We ran r2SCAN on Pd13S2 (P-1) and found that its volume is 15.4 Å³ per atom.

When LaCuIn5 (P4/mmm) is calculated with r2SCAN, the volume is 24.5 Å³ per atom.

When Bi2Te2S (P21/m) is calculated with r²SCAN+rVV10, the volume is 32.4 Å³ per atom. Measurements on Bi2Te2S (R-3m) find a volume of 32.29 Å³/atom (diffraction).

When SrMgGe2O6 (C2/c) is calculated with r2SCAN, the volume is 12.5 Å³ per atom.

We ran r2SCAN on Rb2PdF6 (Fm-3m) and found that its volume is 17.3 Å³ per atom. Experimentally, it has a volume of 17.48 Å³/atom (diffraction).

When K2Zn3F8 (C2/m) is calculated with r2SCAN, the volume is 15.2 Å³ per atom.

We ran r2SCAN on BaAg2ZnF6 (P2_1/c) and found that its volume is 15.4 Å³ per atom.

We ran r²SCAN+U+rVV10 on RbMnAcBr6 (P-31c) and found that its volume is 37.9 Å³ per atom.